First-principles data

## ZrCoAs (F-43m)
MACE-MPA-0 (machine-learned potential) results
shear modulus (Hill average): 86.37 GPa
Young's modulus (Hill average): 225.5 GPa
elastic constant C11: 309.0 GPa
elastic constant C12: 135.7 GPa
elastic constant C44: 86.19 GPa
Poisson's ratio (Hill average): 0.306

## C15 ScIr2 (Fd-3m)
PBE+rVV10L results
calculated band gap: 0.00 eV
experiment: band gap = 0 eV (C15, a metal, no gap)

## InBN₂ (Pmmn, orthorhombic)
DFT-LDA results
calculated band gap: 0.59 eV

## PbTiO3 (R3m)
HSE results
calculated smallest direct gap: 3.765 eV

## magnesium oxide, at 4.5 GPa
r²SCAN results
mean electron mass: 0.37 electron masses

## Mg₃CdZn₂O₆ (Cm, monoclinic)
MACE-MPA-0 (machine-learned potential) results
volume: 12.9 Å³ per atom

## Ga4SbAs3 (P-43m)
GGA-PBE results
energy of formation: -0.28 eV per atom

## Fe₆PtGe (P4/mmm, tetragonal), -1.6% axial strain in the [001] direction
GGA-PBE results
volume: 12.4 Å³ per atom

## cubic spinel zinc indate
PET-OMat-S (machine-learned potential) results
volume: 13.2 Å³ per atom

## SiO2 (P6222), +1.5% biaxial strain in the (10-10) plane
HSE06@PBE results
calculated smallest direct gap: 7.443 eV
experiment: unstrained SiO2 (P42/mnm): optical gap = 8.75 eV (single crystal, 290 K, optical absorption threshold)

## Mg3SeTe2 (P3m1)
HSEsol results
calculated smallest direct gap: 2.579 eV

## Sn₂ZrTiO₆ (Pmm2, orthorhombic)
DFT-LDA results
energy of formation: -2.65 eV per atom

## VRuP6 (P-1)
GGA-PBE results
net moment: 0.20 μB per atom

## Sb₄Se₃S₃ (Pmn2₁, orthorhombic), (010) in-plane biaxial strain of -2.4%
PBE0@PBE results
remark: doubtful: the k-points may have missed a band edge, or a crossing of bands
calculated band gap: 1.88 eV
experiment: Sb4Se3S3 (alloy, Pnma): band gap = 1.33 eV (nanostructure, optical absorption)

## MgZn₂S₃ (Cc, monoclinic)
PET-OMat-S (machine-learned potential) results
energy relative to the Imm2 order: -0.299 meV/atom

## TaNbO₅ (P2₁/m, monoclinic), at 8 GPa
DFT-LDA results
volume: 13.1 Å³ per atom

## Li₂CdSiS₄ (I4̄, tetragonal)
GGA-PBE results
shear modulus (Hill average): 18.38 GPa
Young's modulus (Hill average): 47.83 GPa
elastic constant C11: 56.85 GPa
elastic constant C12: 26.73 GPa
elastic constant C13: 34.51 GPa

## FeSO4 (Pnma), +3% uniaxial strain along [001]
B3LYP results
largest spin moment on one atom: 3.680 μB
experiment: unstrained FeSO4 (orthorhombic, Cmcm): ordered moment = 4.1 μB (for Fe, 4.2 K)

## InGaAlP₃ (P3m1, trigonal)
GGA-PBEsol results
hole mass (harmonic mean over directions): 0.246 m_e

## Pb3SnTe4 (Cmmm)
GGA-PBEsol results
shear modulus (Hill average): 28.24 GPa
Young's modulus (Hill average): 70.15 GPa
Poisson's ratio (Hill average): 0.242
longitudinal speed of sound in a polycrystal: 3.241 km/s
transverse speed of sound in a polycrystal: 1.891 km/s

## NbTaC₂ (P4/mmm, tetragonal)
GGA-PBE results
remark: without LO-TO splitting
top optical phonon: 605 cm⁻¹

## Ta3VC4 (Pmmm)
revTPSS results
remark: doubtful: it includes the strain energy of another functional's geometry
energy of formation: -0.66 eV per atom

## orthorhombic tungsten phosphide, (001) in-plane biaxial strain of +0.75%
GGA-PBE results
volume: 14.8 Å³ per atom
experiment: unstrained WP (Pnma): volume = 14.39 Å³/atom (diffraction)

## Ga₃Al₅As₈ (P3m1, trigonal)
GGA-PBEsol results
mean electron mass: 0.11 electron masses